Benchmark for RbC3O3 (C2/m)

Volume. Measurements give 13.95 Å³/atom (223 K, diffraction). Calculations give 13.96 Å³/atom with DFT (r2SCAN) and 13.32 Å³/atom with r2SCAN+rVV10.